Calculated properties

Crystal & experiment & Functional & Bulk elastic modulus [GPa] \\
\hline
Ta$_4$AlC$_3$ MAX phase & bulk modulus 261 GPa (powder, anvil cell compression) & OFR2 & 247 \\